{"formula": "Ge2NiTi", "sg": "Pmn2_1, no. 31", "xc": "DFT-r2SCAN", "average volume per atom [Å³/atom]": 15}
{"formula": "Mg5O6Zn", "sg": "C2/m, no. 12", "case": "Au on the Mg site (Au_Mg) (site 3 of 3), 10% Au substitution", "xc": "DFT-PBE", "remark": "doubtful", "calculated max. energy gap near EF [eV]": 0.718}
{"formula": "Mg2ZnHgSeTe3", "sg": "Pm", "xc": "r²SCAN+D3(BJ)", "remark": "doubtful: it includes the strain energy of another functional's geometry", "ΔH_mix relative to Mg2Hg2SeTe3 (Pm) and Mg2Zn2SeTe3 (Pm) [meV per atom]": 7.055}
{"formula": "rock-salt TaC", "sg": "Fm-3m", "case": "(110) surface, 11.0 Å film", "xc": "r²SCAN+D3(BJ)", "work function Φ [eV]": 4.0, "lab value": "TaC (Fm-3m): work function 3.7 eV (approximate, in vacuum)"}
{"formula": "HfPt2S8Sn", "sg": "C2/m, no. 12", "xc": "HSE06@PBE", "calculated energy band gap [eV]": 1.2}
{"formula": "CHfNZr", "sg": "Pmn2_1, no. 31", "xc": "MACE-MPA-0 (machine-learned potential)", "shear modulus (VRH average) [GPa]": 147.5, "E_Hill [GPa]": 370.3}
{"formula": "Ga5InP6", "sg": "P3m1, no. 156", "case": "Ge on the Ga site (Ge_Ga) (site 3 of 5), on 1 of 15 sublattice sites", "xc": "DFT-r2SCAN", "remark": "doubtful", "net μ_spin per cell [μB]": 0.250, "largest on-site spin moment [μB]": 0.037}
{"formula": "Al2GaP3", "sg": "P3m1, no. 156", "case": "(11-20) surface, 5.8 Å slab", "xc": "DFT (LDA)", "E_vac − E_VBM [eV]": 5.7}
{"formula": "MgCdB4H16", "sg": "Cmm2", "xc": "PET-OMat-S+D3(BJ) (machine-learned potential)", "average volume per atom [Å³/atom]": 9}
{"formula": "C2NbTa", "sg": "R-3m, no. 166", "case": "neutral vacancy on the Ta sublattice (V_Ta), 28-atom cell, chemical potentials of the pure elements", "xc": "SCAN", "remark": "doubtful: it includes the strain energy of another functional's geometry", "E_f [eV]": 3.8}
{"formula": "Al3GaN4", "sg": "P3m1, no. 156", "case": "B on the Ga site (B_Ga), on 1 of 4 sublattice sites", "xc": "mBJ", "calculated max. energy gap near EF [eV]": 4.266, "calculated electronic gap between occupied and empty levels [eV]": 4.266, "lab value": "Al0.75Ga0.25N (alloy, wurtzite, P63mc): band gap 5.25 eV (film, 300 K, deep-UV photoluminescence)"}
{"formula": "vacancy-ordered double perovskite Cs2SnCl6", "sg": "Fm-3m", "xc": "LDA (VWN)", "calculated energy band gap [eV]": 2.4, "lab value": "optical gap 4.89 eV (powder, diffuse reflectance)"}
{"formula": "HfSiO4 (hafnium orthosilicate)", "sg": "Pmn2_1, no. 31", "case": "neutral O self-interstitial (O_i), 48-atom supercell", "xc": "HSE06@PBE", "calculated max. energy gap near EF [eV]": 4.815, "calculated electronic gap between occupied and empty levels [eV]": 4.815, "lab value": "undoped HfSiO4 (amorphous): band gap 6.0 eV"}
{"formula": "C11b niobium disilicide", "xc": "MACE-MPA-0 (machine-learned potential)", "ΔHf [eV/atom]": -0.5, "lab value": "NbSi2 (P6222): formation enthalpy -32.1 kcal/mol (298 K)"}
{"formula": "ClIRb2", "sg": "P4/mmm, no. 123", "case": "S on the Cl site (S_Cl), on 1 of 8 sublattice sites", "xc": "MACE-MPA-0 (machine-learned potential)", "substitution energy [eV]": 2.7}
{"formula": "HfO2 (hafnium dioxide)", "case": "(001)-oriented film, ca. 13 Å thick, outermost oxygen exchanged for selenium", "xc": "HSE06@PBE", "EA [eV]": 3.4}